Compound, Symmetry, System, Theory, Remark, Result, observed
orthorhombic Al₄Cu₃AgTi₄, "Amm2, #38", "neutral Al-on-Ti antisite (next to 1 Ag, 5 Al, 6 Cu and 4 Ti), 36-atom cell", hybrid DFT (HSE06), -, electronic density of states near the Fermi level (within about 0.4 eV) 0.380 states/eV per atom; spin polarization P close to the Fermi level 3.61 %; maximum site-projected spin moment 1.294 μB, -
rock-salt SnSe, Fm-3m, "Hf substituting for Sn, 12.5% Hf", hybrid DFT (HSE06), -, computed largest spacing between adjacent energy levels near the Fermi level 0.233 eV; computed HOMO-LUMO energy gap ΔEHL 0.000 eV, "undoped SnSe (Pnma): band gap 0.88 eV (polycrystal, 95% dense, UV-Vis-NIR reflectance)"
tetragonal GaV₅Ge₂(101), "I4/mcm, #140", 4.3 Å film, DFT (r2SCAN), -, E_surf 2.00 J/m², -
orthorhombic Pb₃PdBa, "Fmm2, #42", -, DFT (PBEsol), -, electronic density of states near the Fermi level (within about 0.4 eV) 0.383 states/eV per atom, -
trigonal CrTl₂F₆, "P3̄m1, #164", -, r²SCAN+rVV10, -, net spin moment 0.22 μB/atom, -
monoclinic MnAsSe, "P2₁/c, #14", -, DFT (PBEsol), without LO-TO splitting, ω_max(Γ) 333 cm-1, -
RuPdZnGa, F-43m, "(110) surface, 4.2 Å film", DFT (PBEsol), -, electron work function 4.75 eV, -
Sr8Sn6SiGe, Fmm2, -, DFT (r2SCAN), -, electronic density of states near the Fermi level (within about 0.4 eV) 0.396 states/eV per atom; mixing energy relative to Sr₄Sn₃Si and Sr₄Sn₃Ge in the Pmm2 structure -0.131 meV per atom, -
orthorhombic WNb₂Si₆, "C222, #21", "Al dopant on a Si site (next to 2 Nb, 9 Si and 3 W), 2.08% Al", hybrid DFT (HSE06), -, electronic density of states near the Fermi level (within about 0.4 eV) 0.230 states/eV per atom, -
Mn3AuN, Pm-3m, -, vdW-DF-C09, not the ground state, electronic density of states near the Fermi level (within about 0.4 eV) 0.597 states/eV per atom; spin polarization P close to the Fermi level -9.16 %; maximum site-projected spin moment 3.266 μB, -
monoclinic WSnO₅, "C2, #5", -, DD-PBE0, -, computed largest spacing between adjacent energy levels near the Fermi level 3.948 eV; computed HOMO-LUMO energy gap ΔEHL 3.948 eV, -
W3MoSe3Te5, P3m1, "Nb substituting for W (next to 6 Se), 1 in 9", r²SCAN+rVV10, -, substitutional energy -1.52 eV, -
tetragonal neptunium diarsenide, "P4/nmm, #129", "neutral As vacancy defect (8-fold site), 24-atom cell", DFT (PBEsol), -, average outward displacement of the defect's nearest neighbors -0.008 Å; maximum host-atom displacement 0.056 Å, -
rhombohedral CuK₄RbSb₂(112̄0), "R3̄m, #166", 11.8 Å film, SCAN+rVV10, -, CBM depth below vacuum 2.11 eV, -
triclinic BaSbH, "P1, #1", "Si dopant on a Sb site (7-fold site), 1 in 12", N12, -, computed HOMO-LUMO energy gap ΔEHL 0.000 eV, -
La3RhAg2In3, P-62m, "(10-10) surface, 6.5 Å film", hybrid DFT (HSE06), doubtful: it includes the strain energy of another functional's geometry, E_surf 0.82 J/m², -
tetragonal BiGaPt₅, "P4/mmm, #123", -, DFT (PBEsol), -, electronic density of states near the Fermi level (within about 0.4 eV) 0.432 states/eV per atom, -
orthorhombic NiTaP, "Pnma, #62", -, DFT (r2SCAN), -, lattice constant a 6.082 Å; lattice constant b 3.560 Å; cell parameter along the c axis 7.062 Å; density 11.76 g/cm^3; mean nearest-neighbour distance 2.372 Å; minimum distance between any two atoms 2.264 Å, -
tetragonal U₂N₂Te(101), "I4/mmm, #139", 3.7 Å film, DFT (r2SCAN), -, electronic density of states near the Fermi level (within about 0.2 eV) 0.289 states/eV per atom; spin polarization P close to the Fermi level 100 %; maximum site-projected spin moment 1.548 μB, -
triclinic copper niobate, "P1̄, #2", "Au dopant on a Cu site, 1 in 4", BLYP, not the ground state, total magnetization of the cell 2 μB; maximum site-projected spin moment 0.565 μB, -
orthorhombic ordered In₀.₂₅Ga₀.₇₅P₀.₂₅As₀.₇₅, "Pmm2, #25", "neutral P vacancy defect, 32-atom cell, from the pure elements", hybrid DFT (HSE06), doubtful: it includes the strain energy of another functional's geometry, energy of formation 3.16 eV, -
TaNbMo2S8, Pmm2, "Bi substituting for Nb, 1 in 4", HSEsol, -, electronic density of states near the Fermi level (within about 0.4 eV) 0.155 states/eV per atom, -
cubic Pt₂Tl₂O₇, "Fd3̄m, #227", -, DD-RSH-CAM, -, computed largest spacing between adjacent energy levels near the Fermi level 2.232 eV; computed HOMO-LUMO energy gap ΔEHL 2.232 eV, -
rhombohedral CdCaC₂O₆, "R3̄, #148", "Lu dopant on a Ca site, 1 in 4", DFT (PBEsol), -, substitutional energy 1.04 eV, -
monoclinic Cu₃MgS₂Te₂, "C2, #5", -, DFT (PBEsol), -, computed Eg 0.00 eV, -
tetragonal RhIr₃(100), "I4/mmm, #139", 9.5 Å film, BEEF-vdW, -, electronic density of states near the Fermi level (within about 0.2 eV) 1.197 states/eV per atom, -
rhombohedral GeSi₈C(112̄0), "R3m, #160", 5.6 Å film, PET-MAD-S 1.6 (machine-learned potential), -, E_surf 1.18 J/m², -
monoclinic Ta₄CN, "C2/m, #12", -, MACE-MPA-0 (machine-learned potential), without LO-TO splitting, ω_max(Γ) 552 cm-1, -
tetragonal CdNaPS₄(100), "I4̄, #82", 12.8 Å film, hybrid DFT (HSE06), -, computed direct band gap 3.655 eV, -
orthorhombic ordered Mg₀.₅Cd₀.₅Pt₂Ga, "Cmmm, #65", -, DFT (r2SCAN), -, formation energy per atom -0.61 eV per atom, -
tetragonal Nb₆Ta(100), "I4/mmm, #139", 8.2 Å film, DFT (PBEsol), -, electronic density of states near the Fermi level (within about 0.2 eV) 0.971 states/eV per atom, -
monoclinic Cu₅Ge, "C2/m, #12", -, DFT (r2SCAN), -, computed Eg 0.00 eV, -